* Ga2TeSe in #156: PET-OMat-S+D3(BJ) (machine-learned potential) formation enthalpy -0.41 eV/atom
* BaSrTi2O6 (BST 50/50) in #123: MACE-MPA-0+D3(BJ) (machine-learned potential) formation enthalpy -3.35 eV/atom
* CsCl-type PdAl: RPBE formation enthalpy -0.85 eV/atom; vs measured: PdAl (phase not stated): formation enthalpy = -0.95 eV/atom
* Hg2Zr2P3Cl3 in #12: PBE+D3(BJ) formation enthalpy -0.65 eV/atom
* Zr2Ga in #140: GGA-PBE (remark: doubtful: it includes the strain energy of another functional's geometry) formation enthalpy -0.46 eV/atom; vs measured: formation enthalpy = -160.2 kJ/mol (powder, high-temperature direct synthesis calorimetry)
* Ti3CN2 in P21/m: GGA-PBE formation enthalpy -1.48 eV/atom
* Mn2Fe3 in Fmmm: GGA-PBEsol formation enthalpy 0.07 eV/atom
* MoWSi2O8 in #71: GGA-PBEsol formation enthalpy -2.35 eV/atom